r2SCAN predicts that Ba<sub>2</sub>V<sub>3</sub>O<sub>9</sub> in P2<sub>1</sub> (biaxially strained by +0.5% in the (001) plane) has a highest spin moment of any atom of 0.769 μB, a ΔE vs. the undeformed cell of 0.275 meV/atom and an average in-plane stress (tensile positive) of 0.575 GPa.

r2SCAN+D3(BJ) gives Sb<sub>3</sub>AlSe<sub>2</sub>S<sub>2</sub>Te<sub>2</sub> in Cm a crystallographic density D<sub>x</sub> of 5.224 g/cm³, a mean nearest-neighbour distance of 2.603 Å, a unit cell dimension a of 19.78 Å, a b of 4.002 Å, a c lattice constant of 6.991 Å and a conventional unit cell angle β of 92.42 degrees.

MACE-MPA-0 (machine-learned potential) gives Cs<sub>2</sub>CaCd<sub>2</sub>S<sub>4</sub> in C2/m (uniaxial strain ε = -2.4% along [100]) a ΔE vs. the undeformed cell of 2.069 meV/atom and a uniaxial stress σ (positive in tension) of -0.910 GPa.

PBEsol gives VFeF<sub>6</sub> in R-3 (biaxially strained by +1% in the (0001) plane) a unit cell dimension a of 5.399 Å, a crystallographic density D<sub>x</sub> of 3.284 g/cm³, a mean nearest-neighbour distance of 1.882 Å, a d<sub>min</sub>(F–first shell) of 1.870 Å, a d<sub>max</sub> from F to its first coordination shell of 1.970 Å and a lattice strain Δd/d<sub>0</sub> of the (0001) planes of -0.235 %.

r2SCAN gives Li<sub>2</sub>Cd<sub>2</sub>PSb in R3m a C<sub>33</sub> of 98.92 GPa, a C<sub>44</sub> of 29.72 GPa, a polycrystalline Poisson's ratio ν (Hill average) of 0.245, a polycrystalline longitudinal sound velocity of 4.224 km s⁻¹, a polycrystalline transverse sound velocity of 2.456 km s⁻¹ and a Debye temperature Θ<sub>D</sub> from the average sound velocity of 290.4 K.

BEEF-vdW predicts that VPd3Au2 in Cmmm (remark: not the ground state) has a density of electronic states g(E) within roughly 0.2 eV on either side of the Fermi level of 0.945 states/eV per atom, an electron spin polarization in an energy window around E<sub>F</sub> of 58.64 % and a highest spin moment of any atom of 1.865 μB.

PBEsol predicts that Pd4Au3Al in I4/mmm has a ΔH<sub>f</sub> of -0.37 eV per atom.

LDA predicts that Mn3W3Si2 in R32 has a density of electronic states g(E) within roughly 0.4 eV on either side of the Fermi level of 0.850 states/eV per atom.

PBEsol gives Sc<sub>2</sub>AuZn in P4/mmm a polycrystalline transverse sound velocity of 2.534 km s⁻¹ and a Debye temperature Θ<sub>D</sub> from the average sound velocity of 318.4 K.

GFN1-xTB (tight binding) gives Ga4PAs2Sb in I-4 (-2% uniaxial strain along [110]) a lowest zone-center optical phonon frequency (negative if imaginary) of 53.43 cm⁻¹.

PBEsol+U+SOC predicts that FeCuC<sub>5</sub>N<sub>6</sub>O in I4mm (biaxially strained by -2.4% in the (001) plane) has a highest spin moment of any atom of 0.694 μB and a maximum magnitude of the site-projected orbital moment of 0.110 μB.

r2SCAN+rVV10 predicts that ordered In<sub>0.625</sub>Al<sub>0.375</sub>N in Cm has a calculated energy gap of 0.84 eV.

GFN1-xTB (tight binding) predicts that Cu<sub>8</sub>Al in I4/mmm has a modulus of rigidity (Hill average) of 10.39 GPa, an E<sub>VRH</sub> of 29.44 GPa, a C<sub>11</sub> of 69.95 GPa, a C<sub>12</sub> of 52.28 GPa, a C<sub>13</sub> of 55.33 GPa and a C<sub>33</sub> of 66.87 GPa.

MS0 gives Hf2V3Pt in R-3m a density of electronic states g(E) within roughly 0.2 eV on either side of the Fermi level of 0.785 states/eV per atom.

PBEsol predicts that PtZn3 in P-6m2 has a lowest zone-center optical phonon frequency (negative if imaginary) of 66.86 cm⁻¹, a phonon resistivity ρ<sub>ph</sub> perpendicular to c at T = 300 K of 10.29 micro-ohm cm, a phonon-limited electrical resistivity ρ<sub>c</sub> at 300 K of 7.570 micro-ohm cm, an electron-phonon coupling constant λ of 0.375 and a mean free path l<sub>e</sub> of conduction electrons at 300 K of 11.05 nm.

PET-MAD-S 1.6 (machine-learned potential) gives Ba<sub>3</sub>NiO<sub>4</sub> in I4/mmm (in the unit cell of Ba<sub>3</sub>PtO<sub>4</sub>) (remark: without LO-TO splitting) a maximum zone-center phonon frequency (no LO-TO splitting) of 526 cm⁻¹.

When unstrained In0.5Ga0.5P (alloy, F-43m) is measured, the band gap is 1.9 eV (295 K). DD-r2SCANH predicts that CuAu-ordered In<sub>0.5</sub>Ga<sub>0.5</sub>P (under uniaxial strain of +1% in the [001] direction, other dimensions fixed) has a calculated energy gap of 1.73 eV.

As measured, unstrained SnS2 (P-3m1) has a smallest direct gap of 2.88 eV (optical measurement). evGW0@r2SCAN predicts that 4H-stannic sulfide (+4.5% (0001) biaxial strain, out-of-plane dimension fixed) has a calculated min. direct gap of 2.181 eV.

HSE06+BSE predicts that BaYF<sub>5</sub> in P4/mmm (-2.25% (001) biaxial strain, out-of-plane dimension fixed) has an exciton binding energy (lowest direct state) of 1.174 eV and a refractive index at λ = 589 nm from the Bethe–Salpeter equation of 1.700.

TASK gives B<sub>7</sub>NAs<sub>6</sub> in R3 a calculated energy gap of 2.01 eV.

HSE06+D3(BJ) gives vulcanite cupric telluride (+4.5% (001) biaxial strain, out-of-plane dimension fixed) an average Fermi velocity of 7.049 10⁵ m/s, a ΔE vs. the undeformed cell of 31.75 meV/atom and an average in-plane stress (tensile positive) of 4.918 GPa.

PBEsol gives Al<sub>3</sub>BP<sub>3</sub>As in Pmm2 (biaxially strained by +1% in the (001) plane) (remark: without LO-TO splitting) a maximum zone-center phonon frequency (no LO-TO splitting) of 632 cm⁻¹.

PBEsol gives Hf<sub>2</sub>ZrTiO<sub>8</sub> in Cmm2 (biaxially strained by +1.2% in the (001) plane) (remark: without LO-TO splitting) a maximum zone-center phonon frequency (no LO-TO splitting) of 765 cm⁻¹.

MACE-MPA-0 (machine-learned potential) predicts that NaBaBiWO<sub>6</sub> in F-43m (remark: without LO-TO splitting) has a maximum zone-center phonon frequency (no LO-TO splitting) of 831 cm⁻¹.